DFT results

When Na4NiPdC12 in P4/mmm, No. 123 is calculated with hybrid DFT (HSE06), the volume is 15.3 Å³/atom.
When GaTe in P-3m1, No. 164 is calculated with r2SCAN+rVV10, the volume is 30.4 Å³/atom. In the lab, GaTe (C2/m) shows a volume of 29.94 Å³/atom (diffraction).
We ran DFT (r2SCAN) on GaAl2Si2C2N3 in Imm2, No. 44 and found that its volume is 10.6 Å³/atom.
We ran r2SCAN+rVV10 on ScAlRhTa3O6F12 in P-1, No. 2 and found that its volume is 15.2 Å³/atom.
We ran DFT (r2SCAN) on LuY2Ga3O9 in P6_3cm, No. 185 and found that its volume is 12.1 Å³/atom.
We ran DFT (PBEsol) on TiV3O in P4/mmm, No. 123 and found that its volume is 11.8 Å³/atom.
When SrZnOTe in R3m, No. 160 is calculated with rev-vdW-DF2, the volume is 23.4 Å³/atom.
We ran DFT (r2SCAN) on Be2Ge3O8 in Pmn21 and found that its volume is 8.6 Å³/atom.
When MgAlSiP3 in Cm is calculated with DFT (r2SCAN), the volume is 20.8 Å³/atom.
We ran DFT (r2SCAN) on CuAl5O8 in F-43m, No. 216 and found that its volume is 9.2 Å³/atom.
We ran DFT (r2SCAN) on Sc2MoAs2S2 in R3m and found that its volume is 20.9 Å³/atom.
When Ag4CdSn in Amm2, No. 38 is calculated with DFT (PBEsol), the volume is 18.2 Å³/atom.
We ran DFT (r2SCAN) on MgAl2Ta2O9 in Cc, No. 9 and found that its volume is 10.3 Å³/atom.
We ran hybrid DFT (HSE06) on Ni6SiO8 in Fm-3m, No. 225 and found that its volume is 9.4 Å³/atom.
When Re5Si3 in I4/mcm, No. 140 is calculated with DFT (r2SCAN), the volume is 13.5 Å³/atom.
When ThIr3B in Pm-3m, No. 221 is calculated with DFT (r2SCAN), the volume is 15.8 Å³/atom.
When MgGe2Sb2Se2 in R-3m, No. 166 is calculated with r2SCAN+rVV10, the volume is 27.4 Å³/atom.
When BaGaON in Cmce, No. 64 is calculated with DFT (r2SCAN), the volume is 16.6 Å³/atom.
We ran r2SCAN+rVV10 on AuIn3Te5 in R3, No. 146 and found that its volume is 34.0 Å³/atom.
We ran DFT (r2SCAN) on Hf3In2P2 in R-3m, No. 166 and found that its volume is 21.0 Å³/atom.
We ran DFT (r2SCAN) on GePS in Pnma, No. 62 and found that its volume is 23.3 Å³/atom.
We ran DFT (r2SCAN) on In8Pb2Sn in I4/mmm and found that its volume is 27.4 Å³/atom.
We ran DFT (r2SCAN) on BaZn2N2 in I41/amd and found that its volume is 18.3 Å³/atom.
When AgZn2Al in R-3m, No. 166 is calculated with DFT (PBEsol), the volume is 15.3 Å³/atom.
When BiCuTe2 in R3m, No. 160 is calculated with DFT (PBEsol), the volume is 29.3 Å³/atom.
When Hf5IrBi2 in I4/mcm, No. 140 is calculated with r2SCAN+rVV10, the volume is 21.5 Å³/atom.
When inverse spinel NiAl2O4 in Imma, No. 74 is calculated with r2SCAN+U, the volume is 9.3 Å³/atom.
We ran rev-vdW-DF2 on Y3InN2 in P6_3/mmc, No. 194 and found that its volume is 18.8 Å³/atom.
When GaSb in Pbam, No. 55 is calculated with r2SCAN+rVV10, the volume is 29.1 Å³/atom.
When BiSc4Si2O4 in I4/mmm is calculated with DFT (r2SCAN), the volume is 16.0 Å³/atom.
When ordered Mg0.75Hg0.25S2 in R-3, No. 148 is calculated with r2SCAN+rVV10, the volume is 19.5 Å³/atom.
We ran DFT (r2SCAN) on Mg31ZnO32 in P4/mmm, No. 123 and found that its volume is 9.3 Å³/atom.